Simulation summary

alpha-BIBO (space group No. 5) (structure relaxed at the r²SCAN level) was studied in r2SCAN with independent particles and HSE06's gap, at 589 nm, where its refraction index equals 1.83 and its optical anisotropy Δn equals 0.123. In experiments on BiB3O6 (C2), the refractive index is 1.7585 (single crystal, least principal value).

danburite (CaSi₂B₂O₈) was studied in revPBE (remark: of the electrons alone, at long wavelengths), where its refraction index equals 1.67 and its optical anisotropy Δn equals 0.00653. Experimentally, it has a refractive index of 1.633 (danburite, at 589 nm) and a size of the birefringence of 0.006 (danburite, single crystal, at 589 nm).

Within hybrid DFT (HSE06), BaTm₂CuO₅ (space group No. 62) (at the r2SCAN+rVV10 geometry) (remark: on the structure from r²SCAN+rVV10, of the electrons alone, at long wavelengths) is found to have a refraction index of 2.05 and an optical anisotropy Δn of 0.0540.

cubic diamond (carbon) (structure relaxed at the r²SCAN level) was studied in r2SCAN with independent particles and r2SCAN's gap, at 589 nm, where its refraction index equals 2.43 and its optical anisotropy Δn equals 0.000. Experiment gives it a refractive index of 2.417 (diamond, average index). Experiment gives C (graphite, P63/mmc) a size of the birefringence of 0.5 (single crystal).

fluorite-type strontium dichloride (space group No. 225) was studied in PBE+D3 (remark: of the electrons alone, at long wavelengths), where its refraction index equals 1.71 and its optical anisotropy Δn equals 0.000. When SrCl2 (Fm-3m) is measured, the refractive index is 1.6.

Within DFT (PBEsol), celestine (strontium sulphate) (structure relaxed at the r²SCAN level) (remark: on the structure from r²SCAN, of the electrons alone, at long wavelengths) is found to have a refraction index of 1.68 and an optical anisotropy Δn of 0.0125. Experimentally, it has a refractive index of 1.62 (celestite, at 589 nm) and a size of the birefringence of 0.009 (celestine, at 589 nm, gamma minus alpha).

RbCoF3 (space group Pm-3m) was studied in PBE+U (remark: of the electrons alone, at long wavelengths), where its refraction index equals 1.60 and its optical anisotropy Δn equals 0.000. When it is measured, the refractive index is 1.504 (powder, at 589 nm, grain immersion).

orthorhombic YFO was studied in PBE0 (remark: of the electrons alone, at long wavelengths), where its refraction index equals 2.22 and its optical anisotropy Δn equals 0.0496. Measurements on YFeO3 (Pnma) find a size of the birefringence of 0.034 (single crystal, n_a - n_b, light along c, wavelengths 1100-1800 nm; later compensator data somewhat smaller, polarization rotation spectrum).

Within RPBE, alpha-germanium(II) selenide (remark: it relaxed far from the starting structure; of the electrons alone, at long wavelengths) is found to have a refraction index of 2.50 and an optical anisotropy Δn of 1.15. As measured, it has a refractive index of 4.25 (at 589 nm).

rock-salt SrS (space group Fm-3m) was studied in RPBE (remark: of the electrons alone, at long wavelengths), where its refraction index equals 2.11 and its optical anisotropy Δn equals 0.000. In the lab, it shows a refractive index of 2.11 (at 590 nm).

Within hybrid DFT (HSE06), tetragonal zirconium(IV) oxide (remark: of the electrons alone, at long wavelengths) is found to have a refraction index of 2.18 and an optical anisotropy Δn of 0.109. As measured, ZrO2 (baddeleyite, P21/c) has a size of the birefringence of 0.07 (greatest minus least index). As measured, ZrO2 (tetragonal, P42/nmc) has a refractive index of 2.05 (film, visible region, approximate).

Within DFT (PBEsol), rock salt calcium monoselenide (remark: of the electrons alone, at long wavelengths) is found to have a refraction index of 2.42 and an optical anisotropy Δn of 0.000. Experiment gives CaSe (Fm-3m) a refractive index of 2.274 (B1, at 589 nm).

BaSO4 (space group Pnma) (on the r2SCAN+rVV10 structure) was studied in DFT (r2SCAN) (remark: of the electrons alone, at long wavelengths), where its refraction index equals 1.66 and its optical anisotropy Δn equals 0.0156. Measurements on it find a refractive index of 1.64 (barite, at 589.3 nm) and a size of the birefringence of 0.012 (baryte, single crystal, at 589 nm).

Within r2SCANh, galena (lead monosulfide) (remark: of the electrons alone, at long wavelengths) is found to have a refraction index of 3.60 and an optical anisotropy Δn of 0.000. Experiment gives it a refractive index of 4 (at 1000 nm).

Within r2SCAN+rVV10 with independent particles and r2SCAN+rVV10's gap, rhombohedral Bi2Te3 (space group R-3m) (on the r2SCAN+rVV10 structure) (remark: at long wavelengths) is found to have a refraction index of 5.14 and an optical anisotropy Δn of 0.260. Experimentally, it has a refractive index of 9.2 (single crystal, at 11000 nm, 118 K, infrared).

Within PBE+D3, gamma'-Bi₂MoO₆ (remark: D3 may have made this false; of the electrons alone, at long wavelengths) is found to have a refraction index of 2.38 and an optical anisotropy Δn of 0.0409.